Calculated properties

[r2SCAN] SrLa16Au24Al7 (Cm): formation energy per atom = -0.8 eV per atom
[r2SCAN0] scheelite-type HfSiO4 (I41/a): magnetic moment = 0.0 μ_B/atom
[r2SCAN] CaY8Bi7Te24 (R3m): B_0 = 18 GPa
[r2SCAN] Cs8Sn7TeI8O48 (C2): modulus of rigidity (G) = 20 GPa, Young's modulus E = 53 GPa
[r2SCAN] Ti4VC5 (I4/m): mean atomic volume = 10 Å³/atom
[r2SCAN] BaPdAs (P63/mmc), (11-24) surface: surface energy σ = 0.8 J m⁻²
[HSE06] PbCu2SiS4 (Ama2): formation energy per atom = -0.6 eV per atom
[HSE06] Cu3Ta4O12 (Immm): formation energy per atom = -2.3 eV per atom
[r2SCAN] SrCoAl4 (10-10) (P6/mmm), ISPIN = 1: workfunction = 2.8 eV
[r2SCAN+rVV10] MgPt2Al (I4/mmm): magnetic moment = 0.0 μ_B/atom
[a calculation of effective masses (r2SCAN on HSE06's structure, without spin-orbit coupling)] BeBCN3 (P63/m): energy separation between the highest and second-highest valence bands at the VBM k-point = 0.00 eV
[r2SCAN] Ca2SnSe3 (P-3m1): ρ = 4.50 g/cm³, cohesive energy E_c = 4.15 eV per atom
[r2SCAN] HoNi4In (P63mc): ρ = 10.11 g/cm³, energy relative to competing phases = 23 meV/atom, total density of states (TDOS) at E_F = 0.51 per eV per atom
[r2SCAN+rVV10] NaTi5O4 (P63mc): modulus of rigidity (G) = 122 GPa, Young's modulus E = 298 GPa
[r2SCAN] W2P (10-1) (P21/m): surface energy σ = 2.5 J m⁻²
[r2SCAN] Al2Si2B2O5N2(PO4)(OH) (P1): formation energy per atom = -2.5 eV per atom
[r2SCAN] CuFeS2 (Pna21): B_0 = 83 GPa [experiment: CuFeS2 (chalcopyrite, tetragonal, I-42d): bulk modulus 77 GPa (300 K, high-pressure powder neutron diffraction)]
[r2SCAN+U] WO2 (001) (Pbcn): surface energy σ = 1.4 J m⁻²
[r2SCAN] LaAl3C3 (P63mc): ρ = 4.49 g/cm³, energy relative to competing phases = 44 meV/atom, cohesive energy E_c = 5.63 eV per atom
[r2SCAN] Nd3CuO (Cmcm): formation energy per atom = -1.3 eV per atom
[HSE06] Zn2O(CN2) (P-4m2): calculated direct gap E_g^dir = 4.03 eV
[r2SCAN] Fe2O3 (Cmcm): maximum magnetic moment on an individual atom = 3.74 μB, magnetic polarization J = 0.00 T, FM stabilisation energy against the most favourable competing order = -415 meV per magnetic atom [experiment: Fe2O3 (α, corundum, R-3c): ordered moment 5 μB (for Fe); Fe2O3 (γ): saturation magnetisation 0.478 T (298 K)]
[r2SCAN] Co3ZnSn2 (P6/mmm): magnetic moment = 0.7 μ_B/atom
[the study of a defect (r2SCAN, against HSE06's band edges)] Ca2WO5 (P21/c), interstitial F: defect formation energy E_f (E_F at midgap, most favorable chemical potentials) = 1.40 eV, formation energy of interstitial F at mid-gap, referenced to elemental F = -2.16 eV
[r2SCAN+rVV10] InGa3O6 (Cm): formation energy per atom = -2.0 eV per atom
[r2SCAN] Tl2Sc4Zr6N9 (P-3m1): calculated band gap E_g = 0.0 eV
[r2SCANh] Y2S3 (Fddd): calculated direct gap E_g^dir = 2.85 eV, ρ = 3.50 g/cm³, energy relative to competing phases = 15 meV/atom [experiment: Y2S3 (P21/m): density 3.82 g/cm³; Y2S3 (monoclinic, P21/m): band gap 2.58 eV]
[a search for hops corrected in HSE06 (with a learned potential, which alone relaxed some or all structures)] MoO3 (P31c), ion: H, by: interstitial, directions: 3: 3D migration barrier of interstitial H (HSE06) = 0.78 eV
[HSE06] Se8S (C2): calculated direct gap E_g^dir = 1.87 eV, calculated band gap with SOC = 1.68 eV
[r2SCAN] ScHfB3 (Cmcm): mean atomic volume = 11 Å³/atom
[PBEsol] CsSc2OTe2 (P4/mmm): mean atomic volume = 27 Å³/atom
[r2SCAN+rVV10] OsIr2 (Cmcm), (310) surface: surface energy σ = 3.4 J m⁻²